DFT results

Sr2BiNbO6 (Pmm2) by DFT-PBEsol => lattice constant a 3.977 Å, lattice constant b 7.819 Å, lattice constant c 5.354 Å, density 5.717 g/cm³, mean distance to the nearest neighbour 2.084 Å
CdSnS2 (P4mm), at 2 GPa by rev-vdW-DF2 => lattice constant a 4.959 Å, lattice constant c 3.645 Å, density 5.468 g/cm³, mean distance to the nearest neighbour 2.645 Å, shortest distance from Sn to its first shell of neighbours 2.787 Å, longest distance from Sn to its first shell of neighbours 2.787 Å
TiTaN2 (R-3m) by DFT-PBE => lattice constant a 3.061 Å, lattice constant c 15.09 Å, density 10.45 g/cm³, mean distance to the nearest neighbour 2.157 Å, shortest distance from Ti to another atom 2.145 Å
TiPtNi2Si4 (Pm), +0.8% biaxial strain in the (001) plane by DFT-PBE => lattice constant a 5.470 Å, lattice constant b 3.763 Å, lattice constant c 5.690 Å, density 6.962 g/cm³, mean distance to the nearest neighbour 2.366 Å, shortest distance from Ni to its first shell of neighbours 2.287 Å
H2ZnO2, sheet by DFT-PBEsol => lattice constant a 3.178 Å, height between the outermost atoms 3.982 Å, shortest distance from Zn to its first shell of neighbours 2.100 Å, longest distance from Zn to its first shell of neighbours 2.100 Å
ordered Ga0.5Al0.5As (#156), under biaxial strain of -1% in the (0001) plane by DFT-PBEsol => lattice constant a 3.971 Å, lattice constant c 6.632 Å, density 4.521 g/cm³, mean distance to the nearest neighbour 2.444 Å, shortest distance from Ga to its first shell of neighbours 2.448 Å, longest distance from Ga to its first shell of neighbours 2.467 Å
Mo2Ru2CN3 (#156) by DFT-r2SCAN => lattice constant a 2.905 Å, lattice constant c 11.40 Å, density 8.932 g/cm³, mean distance to the nearest neighbour 2.044 Å, shortest distance from C to its first shell of neighbours 2.044 Å, longest distance from C to its first shell of neighbours 2.282 Å
Ga2AlSb3 (I-4m2) by DFT-PBEsol => lattice constant a 4.344 Å, lattice constant c 18.34 Å, density 5.102 g/cm³, mean distance to the nearest neighbour 2.653 Å
In7PAs3Sb3 (#44), under biaxial strain of -1% in the (001) plane by DFT-PBE => lattice constant a 4.451 Å, lattice constant b 4.451 Å, lattice constant c 44.80 Å, density 5.332 g/cm³, mean distance to the nearest neighbour 2.711 Å, shortest distance from As to its first shell of neighbours 2.693 Å
PtNiSi2 (#31), +1.2% axial strain in the [100] direction by DFT-PBEsol => lattice constant a 3.541 Å, lattice constant b 5.320 Å, lattice constant c 5.725 Å, density 9.544 g/cm³, mean distance to the nearest neighbour 2.347 Å, shortest distance from Si to its first shell of neighbours 2.342 Å
NiAuSi4 (#123) by DFT-PBE => lattice constant a 3.913 Å, lattice constant c 6.207 Å, density 6.429 g/cm³, mean distance to the nearest neighbour 2.424 Å, shortest distance from Au to its first shell of neighbours 2.617 Å, longest distance from Au to its first shell of neighbours 2.617 Å
Au2AgSn (#38), +4.5% axial strain in the [001] direction by DFT-PBEsol => lattice constant a 4.690 Å, lattice constant b 5.807 Å, lattice constant c 10.89 Å, density 13.89 g/cm³, mean distance to the nearest neighbour 2.893 Å, shortest distance from Au to its first shell of neighbours 2.884 Å
15R-ZnS (R3m), +1% uniaxial strain along [1-100] by DFT-PBE => lattice constant a 3.874 Å, lattice constant c 47.13 Å, density 3.990 g/cm³, mean distance to the nearest neighbour 2.359 Å, shortest distance from S to its first shell of neighbours 2.358 Å, longest distance from S to its first shell of neighbours 2.366 Å; vs measured: unstrained ZnS (15R, R3m): a = 3.82, c = 46.8 Å (hexagonal axes); unstrained ZnS (phase not stated): density = 4.04 g/cm³
cubic SrTiO3 (Pm-3m), at 6 GPa by DFT-PBEsol => lattice constant a 3.857 Å, density 5.311 g/cm³, mean distance to the nearest neighbour 2.088 Å, shortest distance from Ti to its first shell of neighbours 1.928 Å, longest distance from Ti to its first shell of neighbours 1.928 Å, change in volume -2.985 %; vs measured: SrTiO3 (Pm-3m) at ambient pressure: density = 5.13 g/cm³ (specific gravity); SrTiO3 (cubic perovskite, Pm-3m) at ambient pressure: a = 3.905 Å (single crystal, XRD)
CuPt-ordered In0.5Ga0.5Sb, under biaxial strain of -0.75% in the (0001) plane by DFT-PBEsol => lattice constant a 4.433 Å, lattice constant c 22.04 Å, density 5.685 g/cm³, mean distance to the nearest neighbour 2.687 Å, shortest distance from In to its first shell of neighbours 2.767 Å, longest distance from In to its first shell of neighbours 2.816 Å
Gd5In2Bi6 (P2/m) by PBE+U => lattice constant a 8.058 Å, lattice constant b 4.437 Å, lattice constant c 22.37 Å, β of the conventional cell 90.10 °
Co3PdTe4 (P2/m), -3.6% biaxial strain in the (100) plane by DFT-PBE (remark: doubtful) => lattice constant a 5.639 Å, lattice constant b 3.827 Å, lattice constant c 6.726 Å, density 9.080 g/cm³, mean distance to the nearest neighbour 2.577 Å, shortest distance from Pd to its first shell of neighbours 2.705 Å
SnSi2O6 (#5), under 3 GPa by DFT-r2SCAN => lattice constant a 8.950 Å, lattice constant b 4.690 Å, lattice constant c 5.572 Å, density 3.846 g/cm³, mean distance to the nearest neighbour 1.649 Å, shortest distance from Si to its first shell of neighbours 1.607 Å
wurtzite ZnTe (#186) by DFT-PBEsol => lattice constant a 4.280 Å, lattice constant c 7.046 Å, density 5.732 g/cm³, mean distance to the nearest neighbour 2.627 Å; vs measured: a = 4.31, c = 7.09 Å (hexagonal high-temperature form, high-temperature form, above 430 C); ZnTe (F-43m): density = 5.636 g/cm³ (300 K)
Mn6ZnGeC2 (#123), +1.5% axial strain in the [001] direction by DFT (LDA) => lattice constant a 3.712 Å, lattice constant c 7.576 Å, density 7.820 g/cm³, mean distance to the nearest neighbour 2.016 Å, shortest distance from Zn to its first shell of neighbours 2.625 Å, longest distance from Zn to its first shell of neighbours 2.709 Å
ZrTiV2N4 (#10) by DFT-r2SCAN (remark: doubtful) => lattice constant a 5.179 Å, lattice constant b 3.039 Å, lattice constant c 5.263 Å, density 6.326 g/cm³, mean distance to the nearest neighbour 2.104 Å, β of the conventional cell 109.8 °
ordered Zr0.75Ti0.25N (#123), under biaxial strain of -0.75% in the (001) plane by DFT-PBE => lattice constant a 3.180 Å, lattice constant c 9.066 Å, density 6.839 g/cm³, mean distance to the nearest neighbour 2.208 Å, shortest distance from N to its first shell of neighbours 2.189 Å, longest distance from N to its first shell of neighbours 2.344 Å
AgSbSeTe (P3m1), -1% biaxial strain in the (0001) plane by DFT-PBE => lattice constant a 4.193 Å, lattice constant c 6.993 Å, density 6.802 g/cm³, mean distance to the nearest neighbour 2.943 Å, shortest distance from Se to its first shell of neighbours 2.912 Å, longest distance from Se to its first shell of neighbours 2.949 Å
Nb2W2As3P5 (#8), +2% axial strain in the [010] direction by DFT-r2SCAN => lattice constant a 8.856 Å, lattice constant b 3.344 Å, lattice constant c 13.37 Å, density 7.873 g/cm³, mean distance to the nearest neighbour 2.485 Å, shortest distance from W to its first shell of neighbours 2.495 Å